DFT results

* Na2CdPb [F-43m], (110) surface, 10.6 Å film: DFT-PBEsol work function 3.05 eV
* GeBi2Te4, neutral bismuth-on-tellurium antisite defect (6-fold site) in a sheet, under +1% of biaxial strain in its plane, 28-atom cell: DFT-PBEsol work function 5.04 eV
* (100) SnSi2CGe2 surface [No. 44], 5.8 Å film: rev-vdW-DF2 work function 4.96 eV
* (001) AuHf2 surface [No. 139], 11.5 Å film: DFT (LDA) work function 4.26 eV
* TlBi2 [P6/mmm], (11-20) surface, 8.6 Å film: DFT-r2SCAN work function 3.95 eV
* GeSb2S2Te2 [No. 160], two-dimensional structure, 2 layers: rev-vdW-DF2 (remark: doubtful) work function 3.96 eV
* (10-10) AuPt surface [No. 166], 4.9 Å film: DFT-r2SCAN work function 5.72 eV
* SbP, neutral Sb vacancy in a sheet, under +4.5% of biaxial strain in its plane, 32-atom cell: DFT-PBEsol (remark: doubtful) work function 4.22 eV
* PtSn, (10-10) film, about 7 Å thick: DFT-PBEsol work function 4.35 eV
* CoNiCu [Imm2], (010) surface, 3.6 Å film: DFT-PBEsol work function 4.59 eV
* ZrSiC2 [Pmc21], (010) surface, 18.7 Å film: DFT-PBE work function 3.33 eV
* (110) β-nickel monoaluminide surface, 12.1 Å film: RPBE work function 4.65 eV; vs experimental value: work function 4.8 eV (single crystal, (110) face)
* (100) VTiO4 surface [No. 119], 3.7 Å film: DFT-PBEsol work function 4.73 eV
* (100) ZrCo2Si2 surface [No. 139], 5.6 Å film: revPBE work function 4.13 eV
* (100) PbPd2Lu2 surface [No. 127], 11.5 Å film: DFT-r2SCAN work function 3.23 eV
* (10-10) 211 MAX phase AlNb2C surface, 10.7 Å film: DFT-r2SCAN work function 4.09 eV
* (100) ordered VSe0.5S0.5 surface [No. 59], 6.4 Å film: DFT-PBEsol work function 4.39 eV
* (110) bcc molybdenum surface, 8.9 Å film: DFT-r2SCAN work function 4.65 eV; vs experimental value: work function 4.95 eV ((110) face)
* NiHf, (010) slab, about 15 Å thick, with Ti for the outermost Hf: PW91 work function 4.02 eV
* (10-10) CoTiSi surface [No. 189], 15.5 Å film: DFT (LDA) work function 4.01 eV
* Sr2Pb3 [P4/mbm], (100) surface, 12.6 Å film: optB88-vdW work function 3.24 eV
* (110) NiFe2Mn surface [No. 47], 4.1 Å film: DFT-PBEsol work function 4.31 eV
* (010) PdPtGe2 surface [No. 31], 11.4 Å film: DFT-PBEsol work function 4.70 eV
* ReSSe [No. 160], two-dimensional structure, 5 layers: DFT (LDA) (remark: doubtful) work function 4.44 eV